First-principles data

RbAuI2Br [P-1] by DFT-PBEsol (remark: doubtful) => lattice parameter a 7.597 Å, cell length c 8.281 Å, average distance from I to the nearest atom 2.649 Å, average distance from Br to the nearest atom 2.469 Å
Sn3Si2GeO12 [P2, no. 3] by DFT-r2SCAN => average electron effective mass 0.48 m_0
B20 MnSi [P213] by DFT-PBEsol (remark: doubtful: it includes the strain energy of another functional's geometry) => ΔH_f -0.56 eV per atom [experiment: formation enthalpy = -60.7 kJ/mol (298 K)]
ordered CdSe0.75S0.25 [P-43m, no. 215], Ga-on-Cd substitution, 1 out of 16 by DFT-r2SCAN (remark: doubtful) => substitution energy 0.95 eV
InMg [P4/mmm, no. 123] by DFT (LDA) => average volume per atom 22.4 Å³ per atom [experiment: volume = 23.03 Å³/atom (diffraction)]
Cu2Al3 [P-3m1], neutral Cu vacancy, 30-atom cell by RPBE => density of states within about 0.4 eV of the Fermi energy 0.296 states/eV per atom
Mo2W [Fmmm, no. 69] by PET-MAD-S 1.6 (machine-learned potential) => average volume per atom 15.9 Å³ per atom
NiPd2IrGe2 [P4/nmm, no. 129], In-on-Pd substitution (9-fold site), 12.5% In-doped by revPBE => density of states within about 0.4 eV of the Fermi energy 0.354 states/eV per atom
CaPd2Ge2 [I4/mmm], (100) surface, 4.4 Å film by DFT-PBE => ⟨d_NN⟩ 2.567 Å, extent of the slab's atomic coordinates along the surface normal 2.667 Å, minimum distance between any two atoms 2.482 Å
TiSn2NbS8 [P3m1] by PBE+D3(BJ) => density of states within about 0.4 eV of the Fermi energy 0.236 states/eV per atom
ZB GaAs (110) surface, film 22.0 angstroms in thickness by DFT-r2SCAN => E_vac − E_CBM 3.98 eV [experiment: electron affinity = 4.07 eV (single crystal, (110) face, photoelectric threshold minus gap)]
GeSb2Se4 [R3m, no. 160], isolated sheet, 1-layer by rev-vdW-DF2 => ⟨d_NN⟩ 2.784 Å, z_max − z_min of the atomic positions 10.53 Å, lattice parameter a 3.990 Å
Ta [Im-3m] by rVV10 => density of states within about 0.2 eV of the Fermi energy 1.283 states/eV per atom, average electron speed at the Fermi level 6.187 10⁵ m/s
TiGeSi (010) surface [P2_1/c, no. 14], film 4.9 angstroms in thickness by DFT-r2SCAN => work function φ 3.94 eV
SnMg2SiO6 [R3, no. 146], Cu-on-Mg substitution (site 1 of 2), 1 out of 8 by DFT-PBEsol => total magnetic moment per cell 0.999 μ_B, maximum atom-resolved spin moment 0.617 μ_B
Sn2GeC2Si7 [Cm] by DFT-PBE => average volume per atom 19.3 Å³ per atom
Ta3HfC4 [Pm-3m, no. 221], neutral antisite Hf on the Ta sublattice, 32-site supercell, all Δμ = 0 relative to the elemental phases by DFT-r2SCAN => E_form -1.10 eV
YKF4 (11-20) surface [R-3m, no. 166], film 7.9 angstroms in thickness by SevenNet-l3i5 (machine-learned potential) => E_surf 0.38 J/m^2
NiPS3 [C2/m] by PBE+D3(BJ) => lattice parameter a 5.748 Å, lattice constant b 9.960 Å, cell length c 6.446 Å [experiment: a = 5.812 Å (on the paper's own axes)]
WTaSi4 [C2/m, no. 12], neutral Si monovacancy (next to 5 Si, 2 Ta and 3 W), supercell size: 36 atoms by DFT-PBE => density of states within about 0.4 eV of the Fermi energy 0.326 states/eV per atom
Zr2Hf2N3 [R3m, no. 160], Nb-on-Hf substitution (6-fold site), 1 out of 8 by DFT-r2SCAN (remark: doubtful: it includes the strain energy of another functional's geometry) => substitution energy 1.54 eV
α-AlRbF4 (100) surface [P4/mbm, no. 127], film 5.2 angstroms in thickness by DFT-PBE => computed energy band gap 5.78 eV
Al6WNb [Cmmm, no. 65], Zn-on-Al substitution (site 1 of 3), 1 out of 24 by DFT-PBEsol => density of states within about 0.4 eV of the Fermi energy 0.276 states/eV per atom
orthorhombic tridymite (SiO2) [C2221], (110) surface, 13.2 Å film by DFT-PBE => E_vac − E_CBM 4.87 eV [experiment: SiO2 (amorphous): electron affinity = 0.9 eV (300 K, approximate)]